[DFT-r2SCAN] K2Te [Fm-3m]: atomic volume = 45.7 Å^3/atom; vs lab value: volume 45.15 Å³/atom (diffraction)
[DFT (LDA)] CdHg4SeTe4 [R3m], +3% biaxial strain in the (11-20) plane: atomic volume = 33.4 Å^3/atom
[HISS] LaAlSeS [Pm]: atomic volume = 23.2 Å^3/atom
[SevenNet-0+D3(BJ) (machine-learned potential)] Mg4HgZnO6 [C2/m]: atomic volume = 10.4 Å^3/atom
[PET-MAD-S 1.6 (machine-learned potential)] MgHgS2 [I-42d]: atomic volume = 24.3 Å^3/atom
[AM05] InTiGa2 [P4/mmm]: atomic volume = 17.0 Å^3/atom
[DFT-r2SCAN] K2HSeI [P21/m]: atomic volume = 33.3 Å^3/atom
[DFT-r2SCAN] chalcopyrite silver aluminum diselenide, P = 2 GPa: atomic volume = 23.9 Å^3/atom; vs lab value: AgAlSe2 (I-42d) at ambient pressure: volume 23.83 Å³/atom (diffraction)
[DFT-HSE06] ZnAl2HfN4 [I-42m]: atomic volume = 11.9 Å^3/atom
[DFT (LDA)] Y2ZrTaAs2 [Immm]: atomic volume = 20.1 Å^3/atom
[PET-OMAD-S (machine-learned potential)] Pt6CdAg3 [Pm]: atomic volume = 15.7 Å^3/atom
[DFT-HSE06] Cs2TlCl3 [Immm], ε_biax = +0.75% in the (001) plane: atomic volume = 40.8 Å^3/atom